Within PBE, ILi3S (R3) is found to have a calculated min. direct gap of 3.545 eV.
Within PBEsol, Ba2BiO6Ta (R-3) (+3% biaxial (10-10) strain at constant perpendicular cell length) is found to have a calculated min. direct gap of 2.518 eV. Experimentally, Ba2BiO6Ta (R-3) has a band gap of 3.2 eV (film, 40 nm, optical absorption).
Al3AsSb2 (P3m1) was studied in HSEsol, where its calculated min. direct gap equals 1.103 eV.
AsIn2P (P-4m2) (under 1 GPa) was studied in HSE06, where its calculated min. direct gap equals 1.054 eV.
Within PBEsol, HfTiO4 (P-421m) is found to have a calculated min. direct gap of 2.489 eV.
CaFeH6Mg (F-43m) was studied in GW (G₀W₀@PBE), where its calculated min. direct gap equals 2.647 eV.
diniobium pentoxide (Nb2O5) (Pbam) (uniaxial strain ε = -0.5% along [010]) was studied in HSE06, where its calculated min. direct gap equals 4.021 eV. Experimentally, unstrained Nb2O5 (orthorhombic, Pbam) has a band gap of 3.5 eV.
Within r2SCAN+rVV10, C2HfSi (R3m) is found to have a calculated min. direct gap of 1.551 eV.
Within AM05, rock salt lead monotelluride (Fm-3m) is found to have a calculated min. direct gap of 0.695 eV. Experimentally, it has a smallest direct gap of 0.32 eV (rocksalt, 300 K, direct).
Within HSE03, rhombohedral BaTiO3 (R3m) (at 3 GPa) is found to have a calculated min. direct gap of 4.028 eV. When BaTiO3 (tetragonal, P4mm) at ambient pressure is measured, the smallest direct gap is 3.05 eV (single crystal, 298 K, from k^2 extrapolation, optical absorption edge).
HfO6PbSrZr (F-43m) was studied in PBEsol, where its calculated min. direct gap equals 3.123 eV.
AlInN2 (P3m1) (+2% biaxial (0001) strain at constant perpendicular cell length) was studied in GLLB-SC, where its calculated min. direct gap equals 1.825 eV. In the lab, Al0.5In0.5N (alloy, wurtzite, P63mc) shows an optical gap of 2.56 eV (film, sputtered on sapphire, degenerate n-type 10^20-10^21 cm-3, Burstein-Moss shifted).
Within PBEsol+D3, a sheet of NaBiCl4 is found to have a calculated min. direct gap of 3.009 eV.
Within PBE, AlB3P4 (Pmm2) is found to have a calculated min. direct gap of 0.973 eV.
Within HSE06@PBE, aluminium nitride (AlN) (F-43m) (biaxial ε_∥ = +0.75%, (111) plane) is found to have a calculated min. direct gap of 5.329 eV. In the lab, AlN (F-43m) shows a smallest direct gap of 5.93 eV (film, spectroscopic ellipsometry).
Within PBE0, trisodium trithioarsenite (Na3AsS3) (R3c) is found to have a calculated min. direct gap of 4.011 eV.
4H-carborundum (+4.5% biaxial (0001) strain at constant perpendicular cell length) was studied in HSE06@PBE, where its calculated min. direct gap equals 4.132 eV. Experimentally, unstrained SiC (cubic, F-43m) has a smallest direct gap of 6.0 eV (300 K).
thortveitite-type indium pyrosilicate (biaxial ε_∥ = +1.5%, (100) plane) was studied in LDA, where its calculated min. direct gap equals 2.930 eV.
Within r²SCAN, rutile magnesium difluoride (biaxial ε_∥ = -1.5%, (001) plane) is found to have a calculated min. direct gap of 7.901 eV. Experiment gives unstrained MgF2 (P42/mnm) a band gap of 12.2 eV.
Within r²SCAN, Ge2MgO6Zn (R3) (cell parameters taken from MgZnSn2O6) is found to have a calculated min. direct gap of 2.487 eV.
An atomically thin sheet of Bi2GeTe4 (-1% uniaxial strain along the shortest lattice vector) was studied in WC, where its calculated min. direct gap equals 0.575 eV.
AlAs4Ga4Sb (Imm2) (uniaxial strain ε = -1.2% along [001]) was studied in PBE+D4, where its calculated min. direct gap equals 0.389 eV.
Mg3S2Se (I-4m2) was studied in HSE06+D3(BJ), where its calculated min. direct gap equals 4.041 eV.
Within PBE0@PBE, I2Li4Se2Sr (P4/mmm) is found to have a calculated min. direct gap of 3.864 eV.
BaF6Te (Fdd2) (+2% axial strain along [010] at fixed cross-section) was studied in HSE06@PBE, where its calculated min. direct gap equals 7.192 eV.
Within revPBE+D3(BJ), an atomically thin sheet of GaIn3SSe3 is found to have a calculated min. direct gap of 1.989 eV.
AlAs6Ga6Sb (Cm) (under 1 GPa) was studied in HSE06@PBE, where its calculated min. direct gap equals 1.114 eV.
Within HSE06@PBE, Ba2LaO6Ta (Fm-3m) is found to have a calculated min. direct gap of 5.194 eV.
Within PBE, SnGeSi2O8 (P1) is found to have a calculated min. direct gap of 3.245 eV.
An atomically thin sheet of BrIn2Sb was studied in RPBE, where its calculated min. direct gap equals 1.404 eV.
An atomically thin sheet of CdO2Pb (biaxially strained in plane by +2%) was studied in PBE+D3, where its calculated min. direct gap equals 2.784 eV.
Within PBE+D3, Ge2N2O (Imm2) (uniaxial strain ε = -3% along [010]) is found to have a calculated min. direct gap of 3.168 eV.